* B2 PdAl: r2SCAN volume per atom 14.2 A^3/atom
* monoclinic ordered Ge0.25Si0.75O2 [C2], uniaxially strained by +1.6% along [010]: r2SCAN volume per atom 14.6 A^3/atom
* WC-type niobium mononitride, under biaxial strain of -4.5% in the (0001) plane: r2SCAN volume per atom 10.1 A^3/atom [expt.: unstrained NbN (P-6m2): volume = 10.44 Å³/atom (diffraction)]
* cubic CaZrFe4 [F-43m]: MACE-MPA-0 (machine-learned potential) volume per atom 15.4 A^3/atom
* SrSn2As2 [R-3m]: revPBE+D3(BJ) volume per atom 26.8 A^3/atom [expt.: volume = 27.27 Å³/atom (diffraction)]
* monoclinic CoNi3Si4 [Pm]: PBE volume per atom 12.1 A^3/atom
* β-tridymite silicon dioxide, under biaxial strain of +0.8% in the (10-10) plane: PET-MAD-S 1.6 (machine-learned potential) volume per atom 17.0 A^3/atom [expt.: unstrained SiO2 (P63/mmc): volume = 15.23 Å³/atom (diffraction)]
* trigonal HfZr2N3 [P-3m1]: PBEsol volume per atom 11.7 A^3/atom
* trigonal CoNi2Si6 [P-3m1]: PET-OMat-S (machine-learned potential) volume per atom 13.1 A^3/atom
* 2H-silver gallium oxide [P63/mmc]: PBE volume per atom 12.5 A^3/atom [expt.: AgGaO2 (Pna21): volume = 13.59 Å³/atom (293 K, diffraction)]
* trigonal ordered AlP0.5As0.5 [P3m1]: PET-OMAD-S (machine-learned potential) volume per atom 21.6 A^3/atom
* trigonal ordered Si0.5Ge0.25Sn0.25 [P3m1]: PBE volume per atom 24.9 A^3/atom